In experiments on O2Ti (P42/mnm), the band gap is 3.0 eV (rutile, direct).
Q: What does rSCAN give for rutile (O2Ti)?
A: The calculated bandgap energy is 2.32 eV.

Task: estimate the HSE result for tetragonal Hf3O10Sr4 (I4/mmm, #139) (+1% biaxial strain in the (110) plane).
Answer: calculated bandgap energy 5.24 eV

Task: estimate the LDA result for trigonal SeSiTa2Te (P3m1, #156) (+2% uniaxial strain along [1-100], other dimensions held).
Answer: calculated bandgap energy 0.00 eV

Q: What does GGA-PBEsol give for In3Al2N2P3 (R3m)?
A: The calculated bandgap energy is 0.00 eV.

Q: What does LDA give for tetragonal ordered Cs0.5K0.5CaAs (P4mm, #99)?
A: The calculated bandgap energy is 1.10 eV.

Q: What does r²SCAN give for cubic Ga6K (Pm-3m, #221)?
A: The calculated bandgap energy is 0.00 eV.

Task: estimate the HISS result for rhombohedral AuCoSn6 (R-3, #148).
Answer: calculated bandgap energy 0.00 eV

Task: estimate the LDA result for spinel Cr2CuTe4 (spins up-up-down-down).
Answer: calculated bandgap energy 0.00 eV

In experiments on Ar (solid, Fm-3m) at ambient pressure, the band gap is 14.16 eV.
Q: What does HSE06+D3 give for bcc Ar (Im-3m) (at 2 GPa)?
A: The calculated bandgap energy is 10.57 eV.

Task: estimate the HSE06+D3(BJ) result for TaTi3Se6Te2 (P-6m2) (on the lattice of TaMo3Se6Te2).
Answer: calculated bandgap energy 0.00 eV

Q: What does HSEsol give for L12 PtNi3 (Pm-3m) (spins alternating (111) planes)?
A: The calculated bandgap energy is 0.00 eV.

Q: What does vdW-DF2 give for hexagonal Fe2Mo (P63/mmc, #194) (+1.5% biaxial strain in the (11-20) plane) (remark: doubtful)?
A: The calculated bandgap energy is 0.00 eV.

Task: estimate the HSE06+D3(BJ) result for trigonal MoS2Se2Te2W2 (P3m1, #156) (-1.5% biaxial strain in the (0001) plane).
Answer: calculated bandgap energy 0.21 eV

Q: What does SCAN give for tetragonal Ga4MnNi (P4/mmm, #123) (on the lattice of MnNiSi4)?
A: The calculated bandgap energy is 0.00 eV.

Q: What does r2SCAN+SOC give for rhombohedral BaGaMnPd (R3m, #160)?
A: The calculated bandgap energy is 0.00 eV.

Task: estimate the HSE result for tetragonal AuLa3N3 (P4/mmm, #123) (+0.75% uniaxial strain along [100]).
Answer: calculated bandgap energy 0.00 eV

Q: What does HSE give for LaY4 (R-3m)?
A: The calculated bandgap energy is 0.00 eV.

Q: What does HSE06+D3(BJ) give for monoclinic C10H8BrN3O2 (P21/m, #11)?
A: The calculated bandgap energy is 3.33 eV.

As measured, unstrained GeSe2 (amorphous) has an optical gap of 2.2 eV (optical absorption).
Task: estimate the evGW@r2SCAN result for tetragonal GeSe2 (I-42d, #122) (+1.6% biaxial strain in the (001) plane).
Answer: calculated bandgap energy 3.42 eV

Q: What does HSE give for monoclinic CaN2O8Ti (C2/m, #12)?
A: The calculated bandgap energy is 3.23 eV.

Q: What does DD-r2SCANH give for monoclinic O3S (P21/c, #14) (+6.75% shear strain between [001] and [010])?
A: The calculated bandgap energy is 10.09 eV.

In the lab, SSeW (P3m1) shows an optical gap of 1.9 eV (film, 1 layer, 0 K, photoluminescence).
Q: What does HSE06@PBE give for monoclinic SSeW (Pm, #6) (+2.25% uniaxial strain along [001])?
A: The calculated bandgap energy is 1.51 eV.

In experiments on unstrained As (amorphous), the band gap is 1.18 eV (300 K).
Task: estimate the B3PW91 result for gray As (R-3m, #166) (+1.2% biaxial strain in the (0001) plane).
Answer: calculated bandgap energy 0.00 eV

Task: estimate the vdW-DF3-opt2 result for trigonal CGe4Si7 (P3m1, #156) (+1.5% biaxial strain in the (0001) plane, other dimensions held).
Answer: calculated bandgap energy 0.00 eV

Q: What does HSE06+D3(BJ) give for monoclinic Pd3Se7TaTe (Pm, #6) (+1.2% uniaxial strain along [001])?
A: The calculated bandgap energy is 0.00 eV.

Task: estimate the r²SCAN result for cubic CoCr2 (Fd-3m, #227) (on the lattice of Cr2Ru).
Answer: calculated bandgap energy 0.00 eV

Experimentally, O2Pt (P-3m1) has a band gap of 1.3 eV (film, optical).
Task: estimate the WC result for pyrite-type O2Pt.
Answer: calculated bandgap energy 0.00 eV

Q: What does mBEEF give for orthorhombic Al6NiPtTi4 (Imm2, #44) (+1% biaxial strain in the (001) plane)?
A: The calculated bandgap energy is 0.00 eV.

Task: estimate the HSE result for Cd2Zn4S5Te (P3).
Answer: calculated bandgap energy 2.65 eV

Q: What does BLYP give for rhombohedral Ag3Br8Cu (R-3m, #166) (at 2 GPa)?
A: The calculated bandgap energy is 0.00 eV.

Q: What does HSEsol give for monoclinic C6H16ClIN2Zn (C2/c, #15)?
A: The calculated bandgap energy is 5.82 eV.

Q: What does LAK give for ScSn2TaO6 (P4/mmm)?
A: The calculated bandgap energy is 2.11 eV.